Calculated properties

| Compound | Space group | System | Method | Remark | Result | experiment |
|---|---|---|---|---|---|---|
| MgCd4Hg3S8 | P3m1, #156 | - | DFT-HSE06 | - | theoretical largest spacing between adjacent energy levels near the Fermi level 1.324 eV; theoretical gap between the highest occupied and lowest unoccupied levels 1.324 eV | - |
| Sc2GeSe4 | R3m, #160 | Li_i× defect, supercell of 28 atoms | r2SCAN+rVV10 | - | theoretical largest spacing between adjacent energy levels near the Fermi level 0.255 eV; theoretical gap between the highest occupied and lowest unoccupied levels 0.000 eV | - |
| TlHfSe2Cl | P21/m, #11 | - | DFT-HSE06 | - | theoretical largest spacing between adjacent energy levels near the Fermi level 1.773 eV; theoretical gap between the highest occupied and lowest unoccupied levels 1.773 eV | - |
| Sr3CaHf4O12 | Pm | - | DFT-HSE06 | - | theoretical largest spacing between adjacent energy levels near the Fermi level 5.911 eV; theoretical gap between the highest occupied and lowest unoccupied levels 5.911 eV | - |
| SrPb2Ti3O9 | Pm, #6 | Zr_Ti defect (site 2 of 3), 1 of 6 replaced | DD-RSH-CAM | - | theoretical largest spacing between adjacent energy levels near the Fermi level 4.276 eV; theoretical gap between the highest occupied and lowest unoccupied levels 4.276 eV | - |
| thortveitite-type Lu2Si2O7 | - | Ta_Lu defect, with 25% tantalum | DFT-PBEsol | - | theoretical largest spacing between adjacent energy levels near the Fermi level 4.017 eV; theoretical gap between the highest occupied and lowest unoccupied levels 0.030 eV | undoped Lu2Si2O7 (C2/m): optical gap 7.15 eV (10 K, exciton peak in synchrotron VUV luminescence excitation) |
| tetragonal PbTiO3 | - | As_Ti defect, 1 of 8 replaced | B3LYP | doubtful: it relaxed to a cell whose proportions differ from the given one's by over 8% | theoretical largest spacing between adjacent energy levels near the Fermi level 1.743 eV; theoretical gap between the highest occupied and lowest unoccupied levels 1.743 eV; net spin magnetization integrated over the cell 1 μ_B; maximum local spin moment 0.153 μ_B | - |
| Ruddlesden-Popper K3Zn2F7 | - | - | DFT-r2SCAN | - | theoretical largest spacing between adjacent energy levels near the Fermi level 4.871 eV; theoretical gap between the highest occupied and lowest unoccupied levels 4.871 eV | - |
| LaAgCdP2 | P3m1 | neutral P vacancy (next to 3 Ag, 1 Cd and 3 La), 45-atom cell | WC | - | theoretical largest spacing between adjacent energy levels near the Fermi level 0.742 eV; theoretical gap between the highest occupied and lowest unoccupied levels 0.000 eV | - |
| K2AgAs | Cmcm | Mn substituting for Ag, 12.5% Mn | DFT-HSE06 | doubtful | theoretical largest spacing between adjacent energy levels near the Fermi level 0.706 eV | - |
| rhombohedral BaTiO3 | - | Co_Ti defect, 1 of 9 replaced | DFT-HSE06 | doubtful | theoretical largest spacing between adjacent energy levels near the Fermi level 1.999 eV | undoped BaTiO3 (tetragonal, P4mm): band gap 3.2 eV (approximate) |
| HfZrTi2Se8 | - | Br_Se defect (next to 2 Ti and 1 Zr) in a sheet, 1 of 32 replaced | DFT-HSE06 | doubtful: a missing or small moment may come from starting with too little spin, or none | theoretical largest spacing between adjacent energy levels near the Fermi level 0.768 eV; theoretical gap between the highest occupied and lowest unoccupied levels 0.000 eV | - |
| Rb2GeAs2 | Ibam, #72 | V_Rb× defect, supercell of 30 atoms | DFT-HSE06 | doubtful: the k-mesh, or the interpolation on it, may be too coarse | theoretical largest spacing between adjacent energy levels near the Fermi level 1.359 eV | - |
| InGa2Al4P7 | Imm2, #44 | - | DFT-HSE06 | - | theoretical largest spacing between adjacent energy levels near the Fermi level 2.132 eV; theoretical gap between the highest occupied and lowest unoccupied levels 2.132 eV | - |
| InAl3P2As2 | P3m1, #156 | Al_In× defect, supercell of 72 atoms | GW (G0W0@r2SCAN) | - | theoretical largest spacing between adjacent energy levels near the Fermi level 2.220 eV; theoretical gap between the highest occupied and lowest unoccupied levels 2.220 eV | - |
| Zn3Ta2O8 | C2/c, #15 | - | DFT-HSE06 | - | theoretical largest spacing between adjacent energy levels near the Fermi level 5.405 eV; theoretical gap between the highest occupied and lowest unoccupied levels 5.405 eV | band gap 4.5 eV (powder, UV-Vis diffuse reflectance) |
| CsAgZrF6 | P312, #149 | - | DFT-PBEsol | - | theoretical largest spacing between adjacent energy levels near the Fermi level 3.371 eV; theoretical gap between the highest occupied and lowest unoccupied levels 3.371 eV | - |
| OsSi2 | Cmce, #64 | Ru_Os defect (site 2 of 2), 1 of 8 replaced | DFT-HSE06 | - | theoretical largest spacing between adjacent energy levels near the Fermi level 1.507 eV; theoretical gap between the highest occupied and lowest unoccupied levels 1.507 eV | undoped OsSi2 (Cmce): band gap 1.4 eV (approximate, from intrinsic conduction, high-temperature resistivity) |
| CaWO4 | I41/a, #88 | - | DD-RSH-CAM | - | theoretical largest spacing between adjacent energy levels near the Fermi level 7.031 eV; theoretical gap between the highest occupied and lowest unoccupied levels 7.031 eV | - |
| PbCd2Te3 | Pmn21, #31 | Cd_Te× defect (next to 1 Cd and 3 Pb), supercell of 24 atoms | DFT-HSE06 | - | theoretical largest spacing between adjacent energy levels near the Fermi level 0.883 eV; theoretical gap between the highest occupied and lowest unoccupied levels 0.883 eV | - |
| Ga5AlP3As3 | P3m1 | Zn substituting for Ga (site 1 of 5), 1 in 15 | DFT-HSE06 | - | theoretical largest spacing between adjacent energy levels near the Fermi level 1.444 eV; theoretical gap between the highest occupied and lowest unoccupied levels 0.000 eV | - |
| Hf4ZrS9Se | P3m1 | neutral S-on-Hf antisite (site 2 of 4), 45-atom cell | r2SCAN+D3(BJ) | - | theoretical largest spacing between adjacent energy levels near the Fermi level 1.140 eV; theoretical gap between the highest occupied and lowest unoccupied levels 1.140 eV | - |
| MgZn3SSe3 | Cm, #8 | Cu_Mg defect, 1 of 4 replaced | r2SCAN+rVV10 | doubtful: the moment doesn't fit the electron count, so bands are partly filled on this k-mesh | theoretical largest spacing between adjacent energy levels near the Fermi level 1.933 eV; theoretical gap between the highest occupied and lowest unoccupied levels 0.000 eV | - |
| TiRuO3 | R-3, #148 | B_i× defect, supercell of 40 atoms | DFT-r2SCAN | - | theoretical largest spacing between adjacent energy levels near the Fermi level 0.270 eV; theoretical gap between the highest occupied and lowest unoccupied levels 0.270 eV | - |